Calculations on orthorhombic Sc2PdAuAg2 (Amm2) with HSEsol yield a N(E) within ~0.4 eV of E_F of 0.378 states/eV per atom and a ΔH_mix relative to ScAuAg (I4mm) and ScPdAg (I4mm) of -2.275 meV atom⁻¹.
Calculations on NbRh2Zn (P4/mmm) with HISS yield a mean atomic volume of 14 Å3/atom.
With MACE-MPA-0 (machine-learned potential), we obtain for tetragonal MoFe3Si2 (P4/mmm) (+0.8% uniaxial strain along [001]) a mean atomic volume of 11 Å3/atom.
Calculations on monoclinic MgCdVO4 (Cm) with r²SCAN (remark: doubtful) yield an electron effective mass of 1.58 m_e.
With SCAN+rVV10, we obtain for Ga2AlBAs4 (P-42m) a formation energy per atom of -0.2 eV atom⁻¹.
With LDA, we obtain for trigonal Na3ClBr2 (P-3m1) a θ_D from the mean sound velocity of 252.0 K.
Calculations on monoclinic SnSi3Ge4 (Pm) with r²SCAN yield a mean atomic volume of 23 Å3/atom.
Calculations on tetragonal ZnInAlTe4 (I-4) with optB88-vdW yield a lowest optical phonon frequency at Γ (imaginary shown as negative) of 54.72 cm-1.
With SCAN, we obtain for tetragonal NiCuZnAl (P4mm) a mean atomic volume of 12 Å3/atom.
With PBEsol, we obtain for Y2Ga2Se (R-3m) an intrinsic resistivity at 300 K of 41 uOhm cm.
Calculations on tetragonal Ra2SrHf2O7 (I4/mmm) (on the lattice of Ba2SrHf2O7) with HSE06 yield a calculated smallest valence-to-conduction band gap at the same k-point of 5.269 eV.
Calculations on cubic MgRh2In (Fm-3m) with r²SCAN yield a N(E) within ~0.2 eV of E_F of 0.317 states/eV per atom and an average Fermi velocity of 7.319 10⁵ m/s.
Calculations on InAuNiSn (P3m1) (+0.75% biaxial strain in the (11-20) plane) with HSE06 yield a N(E) within ~0.2 eV of E_F of 0.399 states/eV per atom, an average Fermi velocity of 9.701 10⁵ m/s and an average in-plane stress (σ_xx + σ_yy)/2 (tensile > 0) of 0.969 GPa.
With HSE06, we obtain for cubic copper nitride (+1.5% biaxial strain in the (001) plane) (remark: without LO-TO splitting) a maximum zone-center phonon frequency (no LO-TO splitting) of 689 cm-1. As measured, Cu3N (cubic anti-ReO3, Pm-3m) has a highest zone-centre phonon of 629.1 cm⁻¹ (film, FTIR reflectivity and transmissivity).
Calculations on tetragonal LiAlI4 (lithium tetraiodoaluminate) (I-4) (-1.5% biaxial strain in the (100) plane) with PBEsol yield a lowest optical phonon frequency at Γ (imaginary shown as negative) of 27.91 cm-1.
With r2SCAN+SOC, we obtain for cubic Li3SbS4 (lithium thioantimonate) (P-43m) (+1% biaxial strain in the (001) plane) a mean atomic volume of 22 Å3/atom.